With HSE06, we obtain for TiPdGe in P6̄2m, #189 (uniaxially strained by +0.8% along [0001]) a volume of 15 Å³/atom. Experiment gives unstrained TiPdGe (P-62m) a volume of 15.52 Å³/atom (293 K, diffraction).
With r2SCAN, we obtain for a nanosheet of SnSSe a lattice constant a of 3.754 Å, a mean distance to the nearest neighbour of 2.632 Å and a height between the outermost atoms of 3.036 Å.
Calculations on Pd3CoPtNi5 in Pm with r2SCAN yield a magnetic moment of 0.7 μB/atom.
With HSE06+D3, we obtain for C₆H₁₀O₆ in C2, #5 (at 4 gigapascals) a calculated band gap of 5.9 eV.
Calculations on C₂ZnN₂Te₂ in C2/m, #12 (at 0.5 gigapascals) with LDA yield a volume of 21 Å³/atom.
Calculations on PrSCl in P4/nmm, #129 with HSE06 yield a calculated band gap of 1.7 eV.
With SevenNet-l3i5 (machine-learned potential), we obtain for Li₂TaO₃ in C2/c, #15 a highest zone-centre vibration of the computed cell of 540.1 cm⁻¹ and an energy relative to the C2/m order of 10.34 meV/atom.
With r2SCAN, we obtain for CaTaN₂ in I4₁/amd, #141 a density of 8.686 g/cm³, a mean distance to the nearest neighbour of 2.161 Å, a lattice constant a of 4.555 Å, a lattice constant c of 9.180 Å and a mean distance from the Ta site to its 6 nearest neighbours of 2.229 Å.